First-principles data

Formula	Symmetry	Case	Functional	Result	measured
Cs₃OCl	R3̄, #148	-	r²SCAN	calculated E_gap 1.67 eV	-
ScThS3	Cmcm	-	r²SCAN	ΔEf -2.24 eV atom⁻¹	-
La₆MgZr₆F₄₄	F4̄3m, #216	-	PBE0	calculated E_gap 9.29 eV	-
Cs₂HgSiO₄	I4̄, #82	-	r2SCAN+rVV10	magnetization M 0.00 μB/atom	-
K₂AuP	Cmcm, #63	-	r2SCAN+rVV10	V/N 27.2 A^3/atom	volume = 27.90 Å³/atom (diffraction)
Y₂AlGe₂	Immm, #71	-	DFT-LDA	magnetization M 0.00 μB/atom	-
Cr₃HC₂O₂	P6̄m2, #187	-	GGA-PBE	magnetization M 0.00 μB/atom	-
Cs₂Ba(O₂)₂	Fddd, #70	-	r²SCAN	V/N 25.6 A^3/atom	-
Rb₂TlAlH₆	Fm3̄m, #225	-	HSE	calculated E_gap 1.26 eV	-
LiNi₇	Fm3̄m, #225	transition: Curie	PBE force theorem, Monte Carlo	magnetic ordering temperature TC (force theorem) 313 K	-
Sr₂InRuO₆	P4₂/n, #86	-	r²SCAN	volumetric mass density 6.21 g/cc; E_hull (compound itself excluded from the hull) -14 meV/atom; energy of cohesion 5.15 eV atom⁻¹	-
Fe4CrO8	Cm	-	r2SCAN+U	largest local moment 3.90 μ_B; saturation magnetization 0.00 T; energetic preference for ferromagnetism over the lowest-lying alternative ordering -134 meV per magnetic atom	-
Ca2BN2(N3)	R-3m	-	r2SCAN+rVV10	ΔEf -0.89 eV atom⁻¹	-
LiInP₂Se₆	P3̄1c, #163	gap: G0W0, wavelength: 475, thickness: 500	r2SCAN+rVV10 with independent particles and G0W0's gap	difference in optical absorption threshold between polarizations 0.33 eV; absorption coefficient at 475 nm 0.16 per μm; photovoltaic efficiency limit for an absorber thickness of 500 nm 5.8 %; independent-particle electronic dielectric constant 6.96	-
BaMn₂N₂	I4/mmm, #139	-	r²SCAN	ΔEf -0.67 eV atom⁻¹	-
Ba2CdAs2	Ibam	-	r²SCAN	magnetization M 0.00 μB/atom	-
Cs₂Np₃O₁₁	P4mm, #99	-	r²SCAN	volumetric mass density 6.40 g/cc; E_hull (compound itself excluded from the hull) 27 meV/atom; energy of cohesion 5.52 eV atom⁻¹	-
BeF₂	I4/mcm, #140	-	HSE	magnetization M 0.00 μB/atom	-
CoMnF₄	P2/m, #10	-	r2SCAN+U	calculated min. direct gap 3.19 eV	-
Hg₃WO₆	R3̄, #148	-	r²SCAN	ΔEf -1.00 eV atom⁻¹	-
MoAl2	P6222	-	r²SCAN	volumetric mass density 5.47 g/cc; E_hull (compound itself excluded from the hull) 186 meV/atom; energy of cohesion 4.45 eV atom⁻¹; D(EF) 0.63 per eV per atom	-
Co4Si3B	R3	-	r²SCAN	V/N 10.0 A^3/atom	-
Ta3C3SeCl	R-3m	-	r2SCAN+rVV10	magnetization M 0.00 μB/atom	-
Li₂SrIr₃	P6/mmm, #191	-	r²SCAN	V/N 17.0 A^3/atom	-